Ti2SnC MAX phase: calculated and measured properties

Bulk modulus
- calculated, DFT-PBE: 135 GPa
- calculated, PBE0: 152 GPa
- calculated, DFT (LDA): 158 GPa
- calculated, DFT (r2SCAN): 146 GPa
- calculated, BEEF-vdW: 134 GPa
- calculated, MS2: 149 GPa
- calculated, HSEsol: 158 GPa
- calculated, hybrid DFT (HSE06): 148 GPa
- calculated, RPA, on the r²SCAN structure: 145 GPa
- calculated, rVV10: 132 GPa
- calculated, DFT-PBEsol: 149 GPa
- calculated, PET-OMat, Reuss's bound at 300 K, on a structure that the potential relaxed and DFT didn't: 123 GPa
- calculated, OFR2: 148 GPa
- calculated, PET-MAD, Reuss's bound at 300 K, on a structure that the potential relaxed and DFT didn't: 113 GPa
- experiment: 152 GPa (211 MAX phase, hexagonal, powder, 300 K, high-pressure synchrotron XRD in DAC)

Thermal expansion at 300 K
- calculated, PBEsol, quasi-harmonic to first order: 7.9 10⁻⁶/K
- calculated, r²SCAN, quasi-harmonic to first order: 8.2 10⁻⁶/K
- calculated, DFT (r2SCAN): 8.5 10⁻⁶/K
- calculated, DFT-PBEsol: 8.1 10⁻⁶/K
- experiment: 10 10⁻⁶/K (211 MAX phase, polycrystal, dilatometry)

Young's modulus
- calculated, HSE06+D3: 290 GPa
- calculated, vdW-DF-cx: 245 GPa
- calculated, AM05: 250 GPa
- calculated, DFT-PBEsol: 248 GPa
- calculated, DFT (LDA): 260 GPa
- calculated, SCAN: 250 GPa
- calculated, vdW-DF2: 182 GPa
- calculated, DFT (r2SCAN): 245 GPa
- calculated, PBE0: 267 GPa
- calculated, optB88-vdW: 226 GPa
- calculated, hybrid DFT (HSE06): 251 GPa
- calculated, DFT-PBE: 226 GPa
- calculated, vdW-DF3-opt2: 238 GPa
- calculated, OFR2: 243 GPa
- experiment: 207.4 GPa